DFT results

LiVNO (space group Pmmn) by PET-OMAD-S (machine-learned potential) → V/N 8.2 Å³ per atom
C7H5BrS2 (space group P21) by r2SCAN+D3(BJ) → d_avg (S site to first-shell neighbours) 1.568 angstrom
Sn4Pb2S3Te3 (space group P3m1) by PET-OMat-S (machine-learned potential) → softest optical mode frequency at q = 0 (negative if unstable) -51.90 cm-1
monoclinic RbLiPb2S3 (space group Cm, monoclinic) by PBEsol → E_f -0.79 eV per atom
monoclinic C10H8I2N2Pt (space group C2/c, monoclinic) by rVV10 (remark: doubtful) → CBM effective mass 2.74 m_0
Mn5Fe2Ni7 (space group P4/mmm), +3.6% biaxial strain in the (001) plane, other dimensions held by HSE06 → calculated electronic band gap 0.00 eV
AgRhGeS4 (space group Imma) by r2SCAN → CBM effective mass 0.48 m_0
Ti3RuCoCu (space group I4/mmm), I4/mmm order with 100% unlike pairs by rev-vdW-DF2 → N(E) within ~0.4 eV of EF 0.966 states/eV per atom, spin polarization near EF 8.38 %, max. atomic spin moment ms 0.519 Bohr magnetons
6R-TaS2, uniaxial [1-100] strain of -2.4% by r2SCAN+D3(BJ) → a 3.288 angstrom, lattice constant c 35.82 angstrom, calculated density 7.171 g/cm^3, average nearest-neighbour interatomic distance 2.446 angstrom, minimum distance from Ta to its nearest neighbors 2.445 angstrom, distance from tantalum to the furthest atom in its first coordination sphere 2.472 angstrom; vs measured: unstrained TaS2 (6R, R3m): a = 3.335, c = 35.85 Å; unstrained TaS2 (trigonal): density 7.1 g/cm³ (powder, pyknometric)
tetragonal Ba2TaSnO6 (space group P4/mmm, tetragonal) by HSE06 → N(E) within ~0.2 eV of EF 0.076 states/eV per atom
Ba2NiCu3Si2 (space group P3m1) by PBEsol → bulk modulus B0 69 GPa
cubic Mn6FeGaC2 (space group Fm-3m, cubic) by MACE-MPA-0 (machine-learned potential) → E_f -0.07 eV per atom
tetragonal Ca2TiO4 (space group P4_122, tetragonal) by rigid-ion Morse (force field) → Voigt–Reuss–Hill shear modulus 38.01 GPa, Young's modulus (Voigt–Reuss–Hill average) 102.4 GPa, C11 203.4 GPa, C12 90.29 GPa, C13 97.68 GPa, C33 103.5 GPa
monoclinic HfTiO4 (space group Pc, monoclinic) by SevenNet-0 (machine-learned potential) → E_f -3.32 eV per atom; vs measured: HfTiO4 (orthorhombic alpha-PbO2 type, disordered, Pbcn): formation enthalpy -2034 kJ/mol (powder, 298 K, oxide-melt solution calorimetry with tabulated oxide enthalpies)
trigonal CdPb3Zn4Se8 (space group P3m1, trigonal) by PBEsol → E_f -0.47 eV per atom
monoclinic BaSrGe2Se4 (space group P2/m, monoclinic), keeping the BaSrSn2Se4 lattice by PBEsol → Debye characteristic temperature from elastic data 239.1 K
orthorhombic YNiAl3 (space group Pnma, orthorhombic), under uniaxial strain of +1.5% in the [010] direction, other dimensions fixed by r2SCAN → average nearest-neighbour interatomic distance 2.529 angstrom, minimum distance from Y to its nearest neighbors 3.030 angstrom, distance from yttrium to the furthest atom in its first coordination sphere 3.337 angstrom
Ni3Co4 (space group I4/mmm) by MVS → N(E) within ~0.2 eV of EF 1.245 states/eV per atom, spin polarization near EF -80.30 %, max. atomic spin moment ms 1.950 Bohr magnetons
orthorhombic LaY2RhPd2Ge3 (space group Amm2, orthorhombic) by LDA → N(E) within ~0.2 eV of EF 0.428 states/eV per atom
tetragonal CsSrBr3 (space group P4/mbm, tetragonal) by HSE06 → 50th-percentile optical transition energy 9.952 eV
monoclinic La4CuO7 (space group C2/m, monoclinic), uniaxial [100] strain of +1.6% by MGGAC → N(E) within ~0.4 eV of EF 0.064 states/eV per atom
hexagonal Ga4Se3S (space group P6_3mc, hexagonal), at 1.5 GPa by HSE06+D3 → ΔV/V0 -3.501 %
NiSn4 (space group P3121) by r2SCAN+rVV10 → N(E) within ~0.4 eV of EF 0.417 states/eV per atom
Sc2S2Te (space group Immm) by HSE06 → calculated electronic band gap 1.59 eV
CuS2O7 (space group P-1), at 9 GPa by HSE06 → net spin moment 0.10 μB/atom
trigonal Sn2VSe5Te (space group P3m1, trigonal) by r2SCAN+rVV10 → N(E) within ~0.2 eV of EF 0.454 states/eV per atom, spin polarization near EF 63.73 %, max. atomic spin moment ms 1.721 Bohr magnetons
monoclinic AgInOS (space group P2_1/c, monoclinic) by r2SCAN (remark: doubtful) → V/N 19.6 Å³ per atom
trigonal AlHBrI (space group P-3m1, trigonal) by rev-vdW-DF2 → V/N 20.1 Å³ per atom
cubic Cs2ThBr6 (space group Fm-3m, cubic) by HLE16 (remark: doubtful) → hole eff. mass (directional harmonic avg.) 2.677 m_0
triclinic AgInP2SeS5 (space group P1, triclinic) by TASK → CBM effective mass 0.48 m_0
monoclinic PdHgCu3 (space group C2/c, monoclinic) by HSE06 → N(E) within ~0.2 eV of EF 0.226 states/eV per atom
cubic NiCu (space group Pm-3m, cubic) by PET-OMat-S (machine-learned potential) (remark: doubtful: the cell is unstable against strain in DFT) → C11 174.3 GPa, C12 174.2 GPa, C44 128.3 GPa